Crystal & Symmetry & experiment & Method & Volume per atom [Å3/atom] \\
\hline
CsBiCo2Cl8 & R-3 & - & r²SCAN+U+rVV10 & 27.6 \\
Mg$_{6}$Au$_{2}$Al & Immm, no. 71 & - & DFT (r2SCAN) & 20.6 \\
Y$_{4}$SnGeTe$_{2}$ & I-4m2, no. 119 & - & r²SCAN+rVV10 & 28.5 \\
C12H10Br2O3 & P-1 & - & r²SCAN+rVV10 & 10.5 \\
HfMoAs & P-62m, no. 189 & - & DFT (r2SCAN) & 16.8 \\
LaPt$_{3}$Ge & P4mm, no. 99 & - & DFT (r2SCAN) & 19.4 \\
LiGe & I4$_{1}$/amd, no. 141 & LiGe (I41/a): volume = 17.23 Å³/atom (293 K, diffraction) & DFT (r2SCAN) & 15.7 \\
Na$_{3}$YI$_{6}$ & C2, no. 5 & - & r²SCAN+rVV10 & 37.4 \\
Zr$_{6}$P$_{2}$O & C2/m, no. 12 & - & DFT (r2SCAN) & 17.8 \\
BaSrCa & Fmm2 & - & DFT (r2SCAN) & 55.6 \\
Co3OF5 & P21 & - & r²SCAN+U & 11.3 \\
BaCeInBr$_{6}$ & P-31c, no. 163 & - & r²SCAN+U & 41.5 \\